Relaxed structures from a DFT study of Na on Ce's site in CeO2 (Fm-3m)

They can include metastable forms and reference structures, such as a clean host or a free molecule. Learned potentials proposed many of the starting structures, and made any amorphous part.

A periodic cell (Ce19NaO40, charge +1), relaxed in r2SCAN with forces of up to 0.17 eV/Å left:
60
Lattice="-2.7188 5.4377 8.1565 8.1565 5.4377 2.7188 -8.1565 5.4377 -2.7188" pbc="T T T"
O -4.193 6.784 -1.36
Ce -2.634 2.666 0.028
Ce -5.302 5.379 0.021
Ce 0.041 5.43 0.031
Ce -2.697 8.163 0.013
O -6.778 6.808 1.1
O 1.374 9.6 1.182
O -4.038 4.071 1.344
O 1.395 3.984 1.415
O 4.102 6.736 1.374
O -4.056 6.76 1.366
O -1.332 6.77 1.386
O 1.379 6.767 1.38
O -4.124 9.488 1.356
O -1.329 4.118 1.465
O -1.477 9.405 1.46
Ce 2.727 5.405 2.727
Na 7.694 5.411 2.745
Ce -0.06 8.149 2.705
Ce -5.421 8.15 2.685
Ce -2.697 10.863 2.722
Ce -0.102 2.781 2.795
Ce -2.697 5.457 2.769
O 1.4 9.513 3.931
O -4.03 6.803 4.042
O 1.34 4.101 4.11
O 1.359 6.796 4.095
O 4.076 6.769 4.077
O -6.851 9.501 4.059
O -4.112 9.499 4.102
O -1.343 9.524 4.116
O -4.065 12.226 4.103
O -1.36 12.234 4.14
O -1.326 6.81 4.153
O 6.75 6.88 4.232
O -1.338 4.079 4.345
Ce 0.116 5.487 5.439
Ce 2.769 8.151 5.392
Ce -5.435 10.851 5.448
Ce 0.011 10.892 5.383
Ce -2.76 8.185 5.473
Ce -2.813 13.528 5.47
O -4.153 6.883 6.694
O 1.426 9.538 6.701
O 4.127 9.501 6.746
O 1.415 12.216 6.705
O 1.424 6.801 6.785
O -6.72 9.476 6.808
O -1.297 9.598 6.802
O -4.113 12.175 6.828
O -1.332 12.323 6.8
O -1.345 6.79 6.86
O -4.02 9.532 6.852
O -1.396 15.047 7.873
Ce 0.135 8.295 8.094
Ce 2.811 10.867 8.153
Ce 0.135 13.455 8.203
O -1.66 6.982 8.261
O 4.037 9.402 9.411
O 1.397 9.532 9.503

A periodic cell (Ce19NaO40, charge +1), relaxed in r2SCAN with forces of up to 0.16 eV/Å left:
60
Lattice="-2.7188 5.4377 8.1565 8.1565 5.4377 2.7188 -8.1565 5.4377 -2.7188" pbc="T T T"
O -4.147 4.136 -1.382
Ce -2.689 2.678 -0.002
Ce 0.008 5.426 0.014
Ce -5.164 5.564 0.008
Ce -2.656 8.233 -0.015
O -6.717 6.852 1.139
O -4.121 9.554 1.315
O 1.379 4.017 1.377
O -4.06 4.097 1.361
O -1.348 4.061 1.366
O -1.366 6.69 1.428
O -4.002 6.838 1.383
O 1.321 6.902 1.367
O -1.441 9.363 1.433
O 1.061 9.864 2.371
Ce -0.077 2.741 2.719
Na 7.864 5.337 2.681
Ce 2.692 5.462 2.713
Ce -5.415 8.189 2.672
Ce -2.661 10.852 2.69
Ce -2.73 5.387 2.772
Ce -0.189 7.978 2.793
O 1.357 9.566 3.79
O -4.088 6.799 4.046
O -1.356 4.053 4.097
O 1.321 4.098 4.109
O 1.328 6.793 4.118
O 4.06 6.796 4.053
O -9.414 9.405 4.141
O -6.725 9.521 4.086
O -4.052 9.511 4.076
O -1.359 9.485 4.127
O -4.048 12.232 4.066
O -1.322 12.228 4.122
O 6.751 6.844 4.167
O -1.413 6.739 4.297
Ce 2.802 8.083 5.43
Ce -5.392 10.895 5.422
Ce -0.045 10.921 5.399
Ce 0.025 5.358 5.527
Ce -2.802 8.177 5.489
Ce -2.714 13.614 5.505
O 1.401 9.543 6.574
O -4.161 6.882 6.72
O 1.341 12.268 6.703
O 1.417 6.81 6.804
O -4.095 9.546 6.813
O -1.345 9.516 6.794
O 4.098 9.495 6.768
O -4.036 12.218 6.831
O -1.338 12.173 6.814
O -6.744 12.347 6.805
O -1.331 6.747 7.127
Ce 0.137 8.31 8.079
Ce 2.766 10.912 8.135
Ce 0.05 13.545 8.089
O -1.227 6.545 8.58
O 4.003 9.45 9.402
O 1.36 9.619 9.449
O 1.324 12.268 9.48
